DFT results

Compound & Symmetry & Case & Functional & Volume [Å³/atom] & measured \\
\hline
TiZrSi2O8 & I-4m2 & - & DFT-PBE & 10.6 & - \\
B2 MgLi & Pm-3m & - & DFT-PBE & 20.2 & - \\
P$_2$RuZn & R3m & - & PET-OMat-S (machine-learned potential) & 19.1 & - \\
AgY$_6$Zn & P$\bar{6}$m2 & - & RPBE & 28.2 & - \\
Co$_3$Cu$_4$ & R$\bar{3}$m & +2% (0001) biaxial strain & MEAM (force field) & 11.9 & - \\
GaInPSb & R3m & -0.8% uniaxial strain along [0001] & PET-MAD-S 1.6 (machine-learned potential) & 27.0 & - \\
NbSSe & P$\bar{3}$m1 & - & PBE+D3(BJ) & 19.9 & - \\
CsCl-type HgMn & Pm$\bar{3}$m & - & DFT (LDA) & 15.9 & volume 18.38 Å³/atom (diffraction) \\
O$_5$VW & Pmn2$_1$ & - & SevenNet-l3i5 (machine-learned potential) & 13.4 & - \\
Al3P2As & Imm2 & +0.8% biaxial strain in the (001) plane & PET-MAD-S 1.6 (machine-learned potential) & 21.5 & - \\
F$_6$GePt & R$\bar{3}$m & - & DFT-PBE & 17.8 & - \\
titanium disulphide (TiS$_2$) & P6$_3$mc & - & rev-vdW-DF2 & 19.3 & TiS2 (C2/m): volume 39.12 Å³/atom (diffraction) \\
Pb2ZrTiO6 & P4/mmm & - & DFT-PBEsol & 13.1 & - \\
WMoTe4 & P-6m2 & +1.6% biaxial strain in the (0001) plane & rev-vdW-DF2 & 26.3 & - \\
ZrMoN2 & P-6m2 & +1% biaxial strain in the (0001) plane & MACE-MPA-0 (machine-learned potential) & 11.4 & - \\
HfN$_2$W & P$\bar{6}$m2 & - & DFT-PBE & 11.1 & - \\
CrMo$_3$N$_4$ & C2/m & pressurized to 15 GPa & DFT-PBEsol & 9.0 & - \\
CdSn5O6 & Cm & -0.75% uniaxial strain along [100] & DFT (LDA) & 16.6 & - \\
Cl$_8$InTa & P2 & - & PBE+D3(BJ) & 27.8 & - \\
Ga$_3$In$_3$O$_{12}$W & R3 & -2% (0001) biaxial strain & r2SCAN+rVV10 & 11.0 & - \\
O$_8$SiSn$_3$ & R$\bar{3}$ & - & SevenNet-0 (machine-learned potential) & 10.5 & - \\
Pb2HfNbO6 (lead hafnium niobium oxide) & P4/mmm & - & MACE-MPA-0 (machine-learned potential) & 14.1 & - \\
ZrTi3O8 & Cmmm & - & MACE-MPA-0 (machine-learned potential) & 11.3 & - \\
TaNbP2 & P-6m2 & at 3 GPa & PET-OMat-S (machine-learned potential) & 16.0 & - \\